{"compound": "LaLuZn2", "space_group": "P4/mmm", "method": "r²SCAN", "highest Γ-point phonon frequency without LO–TO splitting [cm⁻¹]": 138, "frequency of the lowest-lying optical mode [cm⁻¹]": 73, "frequency ω for in-phase motion of lanthanum and its periodic copies [cm⁻¹]": 74}
{"compound": "C14 MgIr₂", "method": "r²SCAN", "D_calc [g/cm3]": 14.00, "E_hull (compound itself excluded from the hull) [meV atom⁻¹]": 16, "E_coh [eV/atom]": 5.64, "density of states at the Fermi energy [per eV per atom]": 0.73}
{"compound": "cesium sodium cobalt fluoride (Cs₂NaCoF₆)", "space_group": "Fm3̄m", "method": "r2SCAN+rVV10", "volume per atom [A^3/atom]": 16.0}
{"compound": "Sr8Ni2GeSi", "space_group": "P-6m2", "method": "r²SCAN", "net spin moment [μB per atom]": 0.00}
{"compound": "Sr₃Hg₂ intermetallic", "space_group": "P4/mbm", "method": "r2SCAN+rVV10", "highest Drude plasma frequency along any direction [eV]": 3.37, "plasma frequency anisotropy (ωp,max − ωp,min) [eV]": 0.73}
{"compound": "Mg1 O4 Rb2 Si1", "space_group": "I4̄", "method": "LDA", "D_calc [g/cm3]": 3.98}
{"compound": "zirconium germanide (ZrGe₂)", "space_group": "Cmcm", "method": "r2SCAN+rVV10", "net spin moment [μB per atom]": 0.00}
{"compound": "CsVTeO6", "space_group": "Ima2", "method": "HSE06", "volume per atom [A^3/atom]": 14.2}
{"compound": "ordered Mg₀.₅Zn₀.₅ThN₂", "space_group": "Pmc2₁", "method": "LDA", "calculated minimum direct band gap [eV]": 0.88}
{"compound": "SrSi6N8", "space_group": "Imm2", "method": "DD-r2SCANH with spin-orbit coupling", "DD-r2SCANH minimum direct gap minus fundamental gap [eV]": 0.42}
{"compound": "yttrium bismuth arsenide (Y₂BiAs)", "space_group": "R3̄m", "method": "r2SCAN+rVV10", "D_calc [g/cm3]": 6.95, "E_hull (compound itself excluded from the hull) [meV atom⁻¹]": 29, "E_coh [eV/atom]": 5.03, "density of states at the Fermi energy [per eV per atom]": 0.13}
{"compound": "rubidium lithium vanadium oxide (Rb₂LiVO₄)", "space_group": "Cmc2₁", "method": "r²SCAN", "D_calc [g/cm3]": 3.61, "E_hull (compound itself excluded from the hull) [meV atom⁻¹]": -21, "E_coh [eV/atom]": 4.83}
{"compound": "Ge1 Sb1 Ti1", "space_group": "P4/nmm", "method": "PBEsol", "line resistivity at 8 nm linewidth and 300 K (square cross-section) [μΩ-cm]": 34.3}
{"compound": "B1 Na1 O4 Zr1", "space_group": "Pnma", "method": "r²SCAN", "volume per atom [A^3/atom]": 12.5}
{"compound": "K1 P1 S2", "space_group": "C2/c", "method": "HSE06+D3", "volume per atom [A^3/atom]": 27.2}
{"compound": "Br3 Ge1 Rb1", "space_group": "Pna2₁", "method": "r²SCAN", "ΔEf [eV/atom]": -1.20}
{"compound": "H1 Na1 S1", "space_group": "P6₃mc", "method": "r2SCAN+rVV10", "lowest optical phonon frequency at Γ [cm⁻¹]": -222, "ω_max(Γ) with LO–TO splitting [cm⁻¹]": 2680}
{"compound": "RhBe2", "space_group": "Cmcm", "method": "PBEsol", "volume per atom [A^3/atom]": 9.7}
{"compound": "Be1 Ge1 Mg1 O4", "space_group": "Pnma", "system": "temperature: 300", "method": "Boltzmann equation in PET-MAD, on a structure that the potential relaxed and DFT didn't", "directionally averaged lattice contribution to the thermal conductivity at 300 K (MLFF + BTE) [W/mK]": 16.82, "highest principal lattice thermal conductivity at 300 K from the Peierls–Boltzmann equation with a machine-learned force field [W/mK]": 20.07, "smallest eigenvalue of κ_lat (ML potential, phonon BTE, T = 300 K) [W/mK]": 10.92, "max-to-min anisotropy ratio of the phonon thermal conductivity at 300 K from BTE calculations with a machine-learned force field": 1.84, "directionally averaged lattice thermal conductivity κL of the isotopically pure crystal at 300 K from the phonon BTE with an ML potential [W/mK]": 17.42, "average phonon linewidth as a percentage of frequency at 300 K from a BTE calculation with a machine learning potential (MLP) [%]": 1.1}
{"compound": "KCa₂Cu₂ intermetallic", "space_group": "P6̄m2", "method": "phonons alone in r2SCAN, at 300 K", "electronic mean free path ℓ at T = 300 K calculated with r²SCAN [nm]": 25.4}
{"compound": "B2 O12 W3", "space_group": "P31m", "method": "at 0 K, r2SCAN", "maximum rij^S [pm/V]": 18.91, "n³r^S in the optimum orientation [pm/V]": 126.6, "max. n³r^S/ε (ε parallel to the field) [pm/V]": 16.21}
{"compound": "Cs2TeI2Cl4", "space_group": "P-1", "method": "r2SCAN+rVV10", "volume per atom [A^3/atom]": 36.4}
{"compound": "orthorhombic SnWO₄", "method": "r²SCAN", "net spin moment [μB per atom]": 0.00}
{"compound": "half-Heusler ZrIrSb", "method": "DD-r2SCANH with spin-orbit coupling", "calculated energy gap [eV]": 1.85, "observed": "optical gap = 1.9 eV (diffuse reflectance)"}
{"compound": "Nb3C2S", "space_group": "R3m", "method": "r²SCAN", "volume per atom [A^3/atom]": 12.7}
{"compound": "Cl1 Sc1 Se1", "space_group": "Pmmn", "method": "r2SCAN+D4", "εs": 13.6}
{"compound": "Hg3I", "space_group": "Fdd2", "method": "r2SCAN+rVV10, from the optical spectrum", "conduction-electron plasma energy [eV]": 3.47}
{"compound": "F6 Hg3 O2 Si1", "space_group": "P3̄m1", "method": "GW (G₀W₀@r2SCAN)", "calculated energy gap [eV]": 4.00}
{"compound": "Pd₂CuIn intermetallic", "space_group": "I4/mmm", "method": "r²SCAN", "D_calc [g/cm3]": 10.67, "E_hull (compound itself excluded from the hull) [meV atom⁻¹]": -18, "E_coh [eV/atom]": 4.07, "density of states at the Fermi energy [per eV per atom]": 0.24}
{"compound": "calcium tin hydride (CaSnH)", "space_group": "P4/nmm", "method": "r²SCAN", "ΔEf [eV/atom]": -0.60}
{"compound": "LiTaPd₂ intermetallic", "space_group": "I4/mmm", "method": "PBEsol", "D_calc [g/cm3]": 11.51, "density of states at the Fermi energy [per eV per atom]": 0.34}
{"compound": "La₃Ga intermetallic", "space_group": "Cmcm", "method": "PBE", "minimum directional plasma frequency [eV]": 2.18, "highest Drude plasma frequency along any direction [eV]": 2.71, "root-mean-square Fermi speed ⟨v_F²⟩^(1/2) [10⁵ m/s]": 2.13, "product of bulk resistivity and electron mean free path [10⁻¹⁶ Ω m²]": 19.2, "resistivity–mean free path product along the most favorable axis [10⁻¹⁶ Ω m²]": 15.7, "highest ρλ among the transport axes [10⁻¹⁶ Ω m²]": 22.7}